DFT results

crystal  symmetry  system  method  remark  result  experimental value
ordered Sc$_{0.25}$In$_{0.5}$Al$_{0.25}$N  P4mm, #99  -  PBE  -  theoretical band gap 0.5 eV  -
NbReS$_4$  -  nanosheet  LDA  -  ionization potential 6.0 eV  -
Pt$_2$PdNiSi$_4$  Pm, #6  P = 20 GPa  PBE  -  volume 13 Å³ per atom  -
NiAs-type NiTe  P63/mmc  -0.5% biaxial strain in the (0001) plane  PBEsol  -  lattice constant a 3.953 Å; lattice constant c 5.198 Å; density 8.794 g/cm³; mean distance to the nearest neighbour 2.613 Å; shortest distance from Ni to its first shell of neighbours 2.599 Å; longest distance from Ni to its first shell of neighbours 2.626 Å  unstrained NiTe (NiAs type, P63/mmc): a = 3.965, c = 5.358 Å (298 K), density = 8.37 g/cm³ (powder, X-ray density)
La$_3$TaO$_7$  C222$_1$, #20  -  r²SCAN  -  theoretical smallest direct gap 4.224 eV  La3TaO7 (orthorhombic weberite, Cmcm): band gap = 4.6 eV
NaNbO2S  P4/mmm  -  PET-OMat-S (machine-learned potential)  -  shear modulus (Hill average) 74.42 GPa; Young's modulus (Hill average) 187.3 GPa; elastic constant C11 359.7 GPa; elastic constant C12 64.21 GPa; elastic constant C13 33.81 GPa; elastic constant C33 220.5 GPa  -
ScZnTlC$_2$  P$\bar{4}$m2, #115  -  RPBE  doubtful  density of states within about 0.2 eV of the Fermi level 0.269 states/eV per atom  -
NaCl-type HfC  -  -0.8% (001) biaxial strain  PBE  -  volume 12 Å³ per atom  -
ReMoSe$_4$  -  nanosheet  PBEsol  -  density of states within about 0.2 eV of the Fermi level 0.421 states/eV per atom  -
Ba$_2$Sr$_2$V$_3$O$_{10}$  Fmm2, #42  -  PBE+U  -  lattice constant a 5.700 Å; lattice constant b 28.16 Å; lattice constant c 5.673 Å  -
Pb$_2$AlNbO$_6$  P4/mmm, #123  using the Pb$_2$RuNbO$_6$ cell parameters  LDA  -  theoretical band gap 1.1 eV  -
Mg$_2$PI  R3m, #160  -  PBE+D3(BJ)  -  volume 29 Å³ per atom  -
MgCd2HgS4  Amm2  -  PBE  -  formation energy -0.7 eV per atom  -
Mg$_3$Cu$_2$O$_4$Cl$_2$  I4/mmm, #139  -  PET-OMAD-S (machine-learned potential)  -  volume 13 Å³ per atom  -
GaAs  R$\bar{3}$m, #166  -  PBEsol  -  shear modulus (Hill average) 40.57 GPa; Young's modulus (Hill average) 100.5 GPa; elastic constant C11 121.4 GPa; elastic constant C12 37.54 GPa; elastic constant C13 28.68 GPa; elastic constant C33 145.9 GPa  GaAs (F-43m): shear modulus = 48.7 GPa, Young's modulus = 116 GPa
CuPt-ordered InAs$_{0.5}$Sb$_{0.5}$  R3m, #160  +0.8% (11$\bar{2}$0) biaxial strain  PET-OMat-S (machine-learned potential)  -  energy relative to the unstrained cell 1.101 meV/atom; mean in-plane stress, positive in tension 0.653 GPa  -
Ni  Fm-3m  -  PBE  -  net magnetic moment 0.7 μB per atom  saturation moment per atom = 0.6 μB (bulk value)
RuCoNi$_2$Si$_8$  R$\bar{3}$m, #166  -  MACE-MPA-0 (machine-learned potential)  -  bulk modulus 168 GPa  -
Na3Ag3O2I2  P-4m2  +2% biaxial strain in the (001) plane, other dimensions held  PBEsol  -  mean distance to the nearest neighbour 2.473 Å; shortest distance from Ag to its first shell of neighbours 2.172 Å; longest distance from Ag to its first shell of neighbours 2.373 Å  -
CaMg2Sb2  P-3m1  -  MACE-MPA-0 (machine-learned potential)  -  volume 29 Å³ per atom  volume = 28.51 Å³/atom (diffraction)
VSe$_2$  -  nanosheet, using the TaSe$_2$ cell parameters  PBE  doubtful  density of states within about 0.2 eV of the Fermi level 0.469 states/eV per atom; spin polarisation near the Fermi level 71.56 %  -
B12GeC2  Cm  -2.4% uniaxial strain along [001]  HSE06@PBE  -  theoretical smallest direct gap 3.614 eV  -
YZrTe2  R-3m  at 6 GPa  PBE  -  volume 25 Å³ per atom  -
Ca$_2$SbPO$_6$  Fm$\bar{3}$m, #225  -  MACE-MPA-0 (machine-learned potential)  without LO-TO splitting  highest zone-center phonon frequency 810 cm⁻¹  -
Na2TeO4  Fddd  -  PBE  -  static dielectric constant 8  -
MgCdZnO$_3$  P3m1, #156  (11$\bar{2}$0)-plane biaxial strain: +2%, cell clamped out of plane  PBEsol  -  mean electron effective mass 0.18 electron masses  -
Sr$_2$ZrSnO$_6$  I4/m, #87  +0.75% (001) biaxial strain  rigid-ion Morse (force field)  -  volume 14 Å³ per atom  -
NbMoPt$_6$  P$\bar{6}$m2, #187  -2% [0001] uniaxial strain  rev-vdW-DF2  -  theoretical band gap 0.0 eV  -
ordered Sn$_{0.5}$Ge$_{0.4}$Si$_{0.1}$  Cm, #8  -  GFN1-xTB (tight binding)  -  volume 28 Å³ per atom  -
BaPbZr$_2$O$_6$  I4mm, #107  -1.6% (001) biaxial strain  PBEsol  -  strain normal to the (001) plane 1.579 %  -
NaInSTe  Pmm2, #25  using the NaBiSTe cell parameters  LDA  doubtful  density of states within about 0.4 eV of the Fermi level 0.509 states/eV per atom  -
Ta$_4$TiN$_5$  P$\bar{6}$m2, #187  -  PET-OMat-S (machine-learned potential)  -  elastic constant C44 172.5 GPa; Poisson's ratio (Hill average) 0.233; longitudinal speed of sound in a polycrystal 6.776 km/s; transverse speed of sound in a polycrystal 4.000 km/s; elastic Debye temperature 598.0 K  -